Calculated properties

[HSE06+D3(BJ)] CH7P7S4 (space group Pc, monoclinic): computed electronic band gap = 1.62 eV
[DD-r2SCANH] Pb2TiSiO6 (space group P4/mmm): computed electronic band gap = 2.14 eV
[HSE06] lanthanum iron oxide La3FeO6 (space group Cmc2_1, orthorhombic), treated as non-magnetic: computed electronic band gap = 0.00 eV
[r2SCAN] beryllium copper gallium telluride Be2CuGaTe4 (space group I-42m, tetragonal): computed electronic band gap = 1.09 eV
[r2SCAN+D3(BJ)] F6NO2Pt (space group Cmmm, orthorhombic), ε_[010] = +1.6%, uniaxial: computed electronic band gap = 0.00 eV
[TASK] Al2Ga2NP3 (space group Cm, monoclinic), +2% biaxial strain parallel to (100), zero out-of-plane strain: computed electronic band gap = 1.37 eV
[HISS+SOC] tungsten boride W2B (space group I4/mcm, tetragonal): computed electronic band gap = 0.00 eV; vs experiment: band gap = 0 eV (a metal, no gap)
[PBEsol+D4] double perovskite Ba2MgO6U, (111) biaxial strain, ε = +3%: computed electronic band gap = 2.04 eV
[r2SCAN] lanthanum copper germanide LaCuGe (space group P6_3/mmc, hexagonal): computed electronic band gap = 0.00 eV
[r2SCAN] Cu3Se2Te2V (space group R3m, rhombohedral): computed electronic band gap = 0.78 eV
[WC] Zr-Fe-Bi compound Zr6FeBi2 (space group P-62m, hexagonal): computed electronic band gap = 0.00 eV
[r2SCAN] Hf-Rh compound Hf3Rh (space group Pm-3n, cubic): computed electronic band gap = 0.00 eV
[HSE06] ordered In0.4Al0.6As0.2P0.8 (space group R3m, rhombohedral): computed electronic band gap = 1.46 eV
[HSE06] Rb2LiCrI6 (space group P-3m1), -2.25% biaxial strain in the (0001) plane, other dimensions held: computed electronic band gap = 1.82 eV
[TASK] O4PY (space group P6_222, hexagonal): computed electronic band gap = 7.89 eV; vs experiment: O4PY (I41/amd): optical gap = 8.55 eV (powder, 7 K, exciton peak in VUV luminescence excitation spectrum)
[HSEsol] NSi3 (space group Cmmm, orthorhombic), external pressure of 1.5 GPa: computed electronic band gap = 0.00 eV
[PBEsol] vanadium zirconium sulfide VZrS4 (space group I-4, tetragonal): computed electronic band gap = 0.00 eV
[vdW-DF3-opt1] zirconium sulfide ZrS (space group P4/nmm, tetragonal), ε_[100] = -1%, uniaxial: computed electronic band gap = 0.00 eV; vs experiment: unstrained ZrS (NaCl type, Fm-3m): band gap = 0 eV (a metal, no gap)
[PBE0@PBE] O6PbSb2 (space group P-31m, trigonal), (0001) biaxial strain, ε = -1.5%: computed electronic band gap = 4.22 eV; vs experiment: unstrained O6PbSb2 (P-31m): band gap = 3.54 eV (powder, UV-vis diffuse reflectance)
[HSE06] Mg5Se4Te2Zn (space group P3m1, trigonal): computed electronic band gap = 1.78 eV
[GAM] Sc-Au-Zn compound Sc2Au2Zn3 (space group C2/m, monoclinic), (100) biaxial strain, ε = +2.4%: computed electronic band gap = 0.00 eV
[HSE06] Cl2HgPb2S2 (space group C2/m, monoclinic), +3% biaxial strain parallel to (001), zero out-of-plane strain: computed electronic band gap = 2.94 eV
[OFR2] Pd-Cu-Sn compound Pd4Cu3Sn2 (space group C2/m, monoclinic), (100) biaxial strain, ε = +2%: computed electronic band gap = 0.00 eV
[r2SCAN] VCu3 (space group P63/mmc) (remark: not the ground state): computed electronic band gap = 0.00 eV
[PBE0+SOC] ordered Ba0.5Ca0.5TiO3 (space group Pmm2, orthorhombic), +2.4% biaxial strain parallel to (100), zero out-of-plane strain: computed electronic band gap = 4.78 eV
[PBEsol] Cd2MgWO6 (space group P21/c), on the lattice of Ca2MgWO6: computed electronic band gap = 2.50 eV
[HSE06] Bi2GeSe2Te2 (space group R-3m, rhombohedral), external pressure of 6 GPa: computed electronic band gap = 0.00 eV
[HSE06] F2HK (space group P6_3/mmc, hexagonal): computed electronic band gap = 8.66 eV
[HSE06] copper rhodium oxide CuRh2O4 (space group Fd-3m, cubic): computed electronic band gap = 0.00 eV
[HSE06] As2CoO6 (space group P-31m, trigonal): computed electronic band gap = 3.92 eV
[HSE06] magnesium cadmium telluride MgCd5Te6 (space group P3m1, trigonal): computed electronic band gap = 1.71 eV
[evGW0@r2SCAN] Mg2Se2TeZn (space group I-4m2, tetragonal): computed electronic band gap = 3.37 eV